First-principles data

optB88-vdW predicts that Y3RuGa3Ge2 (space group P-62m) has a formation energy of -0.73 eV/atom.

SevenNet-l3i5+D3(BJ) (machine-learned potential) predicts that HfTiZrS3Se3 (space group R3) has a formation energy of -1.41 eV/atom.

DFT-LDA gives NbCo4Ag5 (space group #123) (remark: doubtful: it includes the strain energy of another functional's geometry) a formation energy of 0.45 eV/atom.

SCAN predicts that MgCuPI (space group #25) (remark: doubtful: it includes the strain energy of another functional's geometry) has a formation energy of -0.37 eV/atom.

GGA-PBEsol predicts that ordered Sr2.5Ca0.5Cd2 (space group #123) has a formation energy of -0.25 eV/atom.

r2SCAN meta-GGA predicts that Cd6Be2Se5Te3 (space group #156) has a formation energy of -0.61 eV/atom.

vdW-DF3-opt1 predicts that ordered TiI1.5Br1.5 (space group #38) (remark: doubtful: it includes the strain energy of another functional's geometry) has a formation energy of -1.38 eV/atom.

RPA@r2SCAN gives CdSbP (space group C2) a formation energy of -0.03 eV/atom.

GAM predicts that Ta2WMo6 (space group #12) (remark: doubtful: it includes the strain energy of another functional's geometry) has a formation energy of -0.09 eV/atom.

RPA@r2SCAN predicts that ZrV2C2 (space group Immm) has a formation energy of -0.68 eV/atom.

r2SCAN-L gives Pb5Sn3 (space group #123) (remark: doubtful: it includes the strain energy of another functional's geometry) a formation energy of 0.08 eV/atom.

RPA@r2SCAN gives Sc2Ti2MoAl3 (space group #119) a formation energy of -0.35 eV/atom.

r2SCAN meta-GGA predicts that CuPbOS (space group #129) (remark: doubtful: it includes the strain energy of another functional's geometry) has a formation energy of -0.53 eV/atom.

PET-OMAD-S (machine-learned potential) predicts that Be3CdHg3S7 (space group #160) has a formation energy of -0.52 eV/atom.

GGA-PBEsol gives B2 NiHf a formation energy of -0.43 eV/atom. In experiments on NiHf (Cmcm), the formation enthalpy is -96.6 kJ/mol (298 K, direct synthesis calorimetry).

optPBE-vdW gives TaW2C2 (space group #166) a formation energy of -0.26 eV/atom.

rSCAN predicts that CsRbSn2O3 (space group R-3m) (remark: doubtful: it includes the strain energy of another functional's geometry) has a formation energy of -1.56 eV/atom.

PET-OMat-S+D3(BJ) (machine-learned potential) predicts that Cd3Mg3SSe5 (space group #156) has a formation energy of -0.92 eV/atom.

r2SCAN meta-GGA predicts that Cu2Cr3SbS8 (space group R-3m) has a formation energy of -0.79 eV/atom.

SevenNet-0+D3(BJ) (machine-learned potential) predicts that TiP2O6F2 (space group P-3m1) has a formation energy of -2.61 eV/atom.

rVV10 gives C11H24Cl6Tl2Te2 (space group #2) a formation energy of -0.29 eV/atom.

r2SCAN meta-GGA predicts that CaAu4P2 (space group #166) has a formation energy of -0.28 eV/atom.

GGA-PBEsol gives TaNb2Ru8Co (space group Cm) a formation energy of -0.14 eV/atom.

r2SCAN meta-GGA predicts that In7GaAs4Sb4 (space group #6) has a formation energy of -0.29 eV/atom.